DFT results

RbGeF<sub>2</sub>Cl(0 1 0) slab [P2<sub>1</sub>/m], d<sub>slab</sub> = 18.0 Å
functional: vdW-DF-C09
ionization potential: 5.79 eV

AuInSn [F-43m], (110) surface, 7.0 Å film
functional: LDA
calculated band-gap energy: 0.00 eV

Sr2CuO2Br [R-3m], (11-20) surface, 6.0 Å film
functional: r²SCAN
ionization potential: 3.14 eV

Mn<sub>3</sub>CoAl<sub>4</sub> [P4/mmm], Al-site Cd (12-fold site), 1 in every 16 substituted
functional: MVS
remark: doubtful
density of states within about 0.4 eV of the Fermi energy: 0.544 states/eV per atom
spin polarization around the Fermi energy: -27.37 %
net spin magnetization integrated over the cell: 36.15 Bohr magnetons
largest atomic spin magnetic moment: 3.379 Bohr magnetons

V3Mo8 [C2/m], Ti substituting for V (site 2 of 2), 1 in 9
functional: SOGGA11
remark: doubtful: it includes the strain energy of another functional's geometry
substitution energy: -0.07 eV

SnGe<sub>3</sub> [R-3m], Sn-site Si, 1 in every 8 substituted
functional: r²SCAN
substitution energy: 0.04 eV

plutonium monobismuthide [Fm-3m]
functional: HSEsol
remark: not the ground state
density of states within about 0.4 eV of the Fermi energy: 1.404 states/eV per atom
spin polarization around the Fermi energy: 79.58 %
largest atomic spin magnetic moment: 5.113 Bohr magnetons
observed: ordered moment = 0.5 μB (for Pu)

BaLa<sub>2</sub>Co [R-3m]
functional: r²SCAN
density of states within about 0.2 eV of the Fermi energy: 0.874 states/eV per atom
average electron speed at the Fermi level: 3.284 10⁵ m/s

MgPt<sub>2</sub>Al(1 0 0) slab [I4/mmm], d<sub>slab</sub> = 4.1 Å
functional: r²SCAN+rVV10
remark: doubtful: it includes the strain energy of another functional's geometry
E<sub>surf</sub>: 1.68 J m-2

Hf3Pd4 [R-3]
functional: r²SCAN
density of states within about 0.4 eV of the Fermi energy: 0.573 states/eV per atom

HfPdAu<sub>2</sub> [Pmmn], neutral Hf-on-Au antisite, 32 atoms/cell
functional: r²SCAN+rVV10+SOC
density of states within about 0.4 eV of the Fermi energy: 0.420 states/eV per atom

Zr<sub>3</sub>C<sub>2</sub>N(10-10) slab [P-3m1], d<sub>slab</sub> = 11.4 Å
functional: HSE
remark: doubtful: it includes the strain energy of another functional's geometry
E<sub>surf</sub>: 3.92 J m-2

Cu<sub>2</sub>MoSe<sub>4</sub> [I-42m]
functional: LDA
average electron effective mass: 1.19 m_0

CsLaTe2 [R-3m]
functional: GGA-PBEsol
average electron effective mass: 0.52 m_0

InAl<sub>5</sub>As<sub>6</sub> [R3], neutral As-site vacancy (site 3 of 4), 24-atom supercell, elemental reference states
functional: r²SCAN
formation energy: 4.75 eV

Sc<sub>4</sub>TiSb<sub>5</sub>, (001) film, parent-cubic {100} orientation, thickness of about 14 Å, with replacement of the outermost scandium by yttrium
functional: HSE
calculated band-gap energy: 0.00 eV